AgAlS2 (silver aluminum sulfide) [P6_3/mmc, No. 194]
functional: r2SCAN+D3(BJ)-ATM
mean electronic relative permittivity: 6.408
long-wavelength refractive index (mean over directions): 2.531
birefringence (extraordinary less ordinary index): 0.246
lab value: AgAlS2 (chalcopyrite, I-42d): refractive index = 2.3

GeSe2 (germanium diselenide) [I-42d, No. 122], biaxially strained by +3% in the (110) plane
functional: r2SCAN+D3(BJ)-ATM
mean electronic relative permittivity: 6.411
long-wavelength refractive index (mean over directions): 2.532
lab value: unstrained GeSe2 (phase not stated): refractive index = 2.65 (at 589 nm, least principal value)

Sc2CuAgSn2S6 [Cm, No. 8], [100] axis strained uniaxially by +2%
functional: DFT (PBEsol)
remark: doubtful
mean electronic relative permittivity: 12.02
long-wavelength refractive index (mean over directions): 3.467

Si2CN4 [Aea2], +0.5% biaxial strain in the (001) plane
functional: EV93
mean electronic relative permittivity: 3.405
long-wavelength refractive index (mean over directions): 1.845

Cs4Br3I [Cmmm, No. 65]
functional: GAM
mean electronic relative permittivity: 2.620
long-wavelength refractive index (mean over directions): 1.619

SrCa3Te3S [Amm2, No. 38]
functional: r2SCAN+D3(BJ)-ATM
mean electronic relative permittivity: 5.569
long-wavelength refractive index (mean over directions): 2.360

Ba2SeS2 [Cmc2_1, No. 36]
functional: r2SCAN meta-GGA
mean electronic relative permittivity: 5.844
long-wavelength refractive index (mean over directions): 2.417

CsRbK2Au2Sb2 [Pm, No. 6]
functional: DFT (PBEsol)
remark: doubtful
mean electronic relative permittivity: 7.700
long-wavelength refractive index (mean over directions): 2.775

wurtzite gallium phosphide [P6_3mc, No. 186], +1.5% biaxial (10-10) strain at constant perpendicular cell length
functional: DFT (PBEsol)
remark: doubtful
mean electronic relative permittivity: 10.60
long-wavelength refractive index (mean over directions): 3.256
lab value: unstrained GaP (F-43m): electronic permittivity = 9.11 (300 K); unstrained GaP (zincblende, F-43m): refractive index = 3.36 (300 K)

Y3CuSnS7 [P6_3, No. 173], biaxially strained by +3% in the (0001) plane
functional: r2SCAN+D3(BJ)-ATM
mean electronic relative permittivity: 7.033
long-wavelength refractive index (mean over directions): 2.652
birefringence (extraordinary less ordinary index): -0.016

SrCa2SSe2 [Immm, No. 71], biaxially strained by -3.6% in the (001) plane
functional: r2SCAN+D3(BJ)
mean electronic relative permittivity: 4.933
long-wavelength refractive index (mean over directions): 2.221

Lu3InO4F4 [P1]
functional: DFT (PBEsol)
mean electronic relative permittivity: 3.488
long-wavelength refractive index (mean over directions): 1.868

ZrTi3N4O2 [Amm2, No. 38]
functional: r2SCAN meta-GGA
mean electronic relative permittivity: 7.135
long-wavelength refractive index (mean over directions): 2.671

Li2SrCaAs2 [P-3m1, No. 164]
functional: DFT (PBEsol)
remark: doubtful
mean electronic relative permittivity: 9.434
long-wavelength refractive index (mean over directions): 3.071

K2NaAs [F-43m, No. 216]
functional: DFT (PBEsol)
remark: doubtful
mean electronic relative permittivity: 8.190
long-wavelength refractive index (mean over directions): 2.862

ScVO4 (scandium vanadate) [Cmcm, No. 63]
functional: DFT-LDA
mean electronic relative permittivity: 4.527
long-wavelength refractive index (mean over directions): 2.128

Li4BaAs2 [R-3m, No. 166]
functional: DFT (PBEsol)
remark: doubtful
mean electronic relative permittivity: 9.214
long-wavelength refractive index (mean over directions): 3.035

Mg2CdTe3 [Cmc2_1, No. 36]
functional: r2SCAN+D3(BJ)-ATM
mean electronic relative permittivity: 5.601
long-wavelength refractive index (mean over directions): 2.366

CsRb3O4 [C2, No. 5]
functional: GAM
mean electronic relative permittivity: 2.888
long-wavelength refractive index (mean over directions): 1.699

Mg2LaTaSe6 [R-3, No. 148]
functional: DFT (PBEsol)
remark: doubtful
mean electronic relative permittivity: 13.23
long-wavelength refractive index (mean over directions): 3.637

ScSbSe3 [P2_1/m, No. 11]
functional: DFT (PBEsol)
remark: doubtful
mean electronic relative permittivity: 13.31
mean lattice thermal conductivity at 300 K: 1.885 W/(m K)
mean lattice thermal conductivity at 300 K with a single isotope of each element: 1.893 W/(m K)
long-wavelength refractive index (mean over directions): 3.649

AlInN2 [P-4m2]
functional: DFT (PBEsol)
remark: doubtful
mean electronic relative permittivity: 6.400
long-wavelength refractive index (mean over directions): 2.530

V2MoO8 [Cmm2, No. 35], -2.25% strain along [010], no Poisson relaxation
functional: DFT (PBEsol)
remark: doubtful
mean electronic relative permittivity: 6.379
long-wavelength refractive index (mean over directions): 2.526

IrSbP [P2_1/c, No. 14], biaxially strained by -3% in the (001) plane
functional: DFT (PBEsol)
remark: doubtful
mean electronic relative permittivity: 18.60
long-wavelength refractive index (mean over directions): 4.313

Cs2PbCl2Br2 [I4/mmm]
functional: DFT-LDA
remark: doubtful
mean electronic relative permittivity: 3.316
long-wavelength refractive index (mean over directions): 1.821

Sr2HfSnO6 [C2/m]
functional: AM05
mean electronic relative permittivity: 4.186
long-wavelength refractive index (mean over directions): 2.046

CsBaHgSb [F-43m]
functional: DFT (PBEsol)
remark: doubtful
mean electronic relative permittivity: 17.59
long-wavelength refractive index (mean over directions): 4.194

K2SnF6 (potassium hexafluorostannate) [P-31m, No. 162]
functional: AM05
mean electronic relative permittivity: 1.935
long-wavelength refractive index (mean over directions): 1.391
birefringence (extraordinary less ordinary index): -0.005

InGa2AlAs3P [Cm, No. 8]
functional: r2SCAN+D4
remark: doubtful
mean electronic relative permittivity: 10.30
long-wavelength refractive index (mean over directions): 3.209

GeO2 [C2/m]
functional: r2SCAN+D3(BJ)
mean electronic relative permittivity: 3.827
long-wavelength refractive index (mean over directions): 1.956
lab value: GeO2 (P42/mnm): electronic permittivity = 4.1 (in the basal plane); GeO2 (amorphous): refractive index = 1.616 (at 589 nm)

Ba3Lu4O9 [R32]
functional: r2SCAN+D3(BJ)
mean electronic relative permittivity: 4.023
long-wavelength refractive index (mean over directions): 2.006
birefringence (extraordinary less ordinary index): 0.043

FrTl2NbSe3S [Cm, No. 8]
functional: DFT (PBEsol)
mean electronic relative permittivity: 6.736
long-wavelength refractive index (mean over directions): 2.595